Simulation summary

Q: What does PBEsol give for Ca3Cu2FeO6 (P4/mmm) (+0.5% biaxial strain in the (001) plane)?
A: The lattice constant a is 3.841 Å, the lattice constant c is 9.497 Å, the density is 4.731 g/cm³, the mean distance to the nearest neighbour is 2.053 Å, the shortest distance from Cu to its first shell of neighbours is 1.921 Å and the longest distance from Cu to its first shell of neighbours is 1.921 Å.

Q: What does r2SCAN+D3(BJ) give for beta-molybdenum(IV) telluride (-1% uniaxial strain along [010])?
A: The lattice constant a is 6.330 Å, the lattice constant b is 3.459 Å, the lattice constant c is 14.14 Å, the density is 7.548 g/cm³, the mean distance to the nearest neighbour is 2.730 Å and the shortest distance from Te to its first shell of neighbours is 2.691 Å.
Experiment gives MoTe2 (1T' monoclinic, P21/m) a = 6.339, b = 3.466, c = 13.844 Å (X-ray diffraction, on the paper's own axes). Experiment gives unstrained MoTe2 (β, monoclinic, P21/m) a density of 7.67 g/cm³.

Q: What does PBEsol give for NiCuAl2 (P2/m) (-0.5% biaxial strain in the (001) plane)?
A: The lattice constant a is 4.268 Å, the lattice constant b is 2.697 Å, the lattice constant c is 4.699 Å, the density is 5.816 g/cm³, the mean distance to the nearest neighbour is 2.524 Å and the shortest distance from Cu to its first shell of neighbours is 2.524 Å.

Q: What does PBE give for Hg3CdS2Te2 (P4/mmm) (at 6 GPa)?
A: The lattice constant a is 4.046 Å, the lattice constant c is 11.43 Å, the density is 9.170 g/cm³, the mean distance to the nearest neighbour is 2.807 Å, the shortest distance from S to its first shell of neighbours is 2.731 Å and the longest distance from S to its first shell of neighbours is 2.985 Å.

Q: What does PBEsol give for hafnium titanate (HfTiO4) (I-4m2)?
A: The lattice constant a is 3.878 Å, the lattice constant c is 10.03 Å, the density is 6.396 g/cm³, the mean distance to the nearest neighbour is 1.978 Å, the shortest distance from Hf to its first shell of neighbours is 2.012 Å and the longest distance from Hf to its first shell of neighbours is 2.133 Å.
Experiment gives HfTiO4 (Pbcn) a density of 7.21 g/cm³.

Q: What does rev-vdW-DF2 give for beta-stannous sulfide?
A: The lattice constant a is 4.086 Å, the lattice constant b is 11.51 Å, the lattice constant c is 4.101 Å, the density is 5.191 g/cm³, the mean distance to the nearest neighbour is 2.604 Å and the shortest distance from S to its first shell of neighbours is 2.604 Å.
In the lab, SnS (herzenbergite, Pnma) shows a density of 5.22 g/cm³.

Q: What does PBE+D3(BJ) give for HfSnCl8 (P2)?
A: The lattice constant a is 6.193 Å, the lattice constant b is 7.362 Å, the lattice constant c is 6.338 Å, the density is 3.515 g/cm³, the mean distance to the nearest neighbour is 2.394 Å and the β of the conventional cell is 108.3 °.

Q: What does PBE give for K4FeBi2 (C2221)?
A: The lattice constant a is 6.218 Å, the lattice constant b is 10.72 Å and the lattice constant c is 17.53 Å.

Q: What does PBE+U give for YMnNbO6 (P312)?
A: The lattice constant a is 5.143 Å and the lattice constant c is 4.910 Å.

Task: estimate the PBE result for BiVSe4 (Cm).
Answer: lattice constant a 13.19 Å, lattice constant b 3.556 Å, lattice constant c 6.809 Å, density 6.046 g/cm³, mean distance to the nearest neighbour 2.554 Å and β of the conventional cell 97.89 °

Q: What does rev-vdW-DF2 give for beta-SnSe (Cmcm) (-0.8% biaxial strain in the (010) plane)?
A: The lattice constant a is 4.230 Å, the lattice constant b is 11.78 Å, the lattice constant c is 4.239 Å, the density is 6.216 g/cm³, the mean distance to the nearest neighbour is 2.748 Å and the shortest distance from Sn to its first shell of neighbours is 2.748 Å.
When unstrained SnSe (Pnma) is measured, the density is 6.179 g/cm³.

Task: estimate the r²SCAN result for Si11C (Pm) (+0.5% biaxial strain in the (001) plane).
Answer: lattice constant a 6.487 Å, lattice constant b 3.739 Å, lattice constant c 9.114 Å, density 2.411 g/cm³, mean distance to the nearest neighbour 2.206 Å and shortest distance from Si to its first shell of neighbours 1.941 Å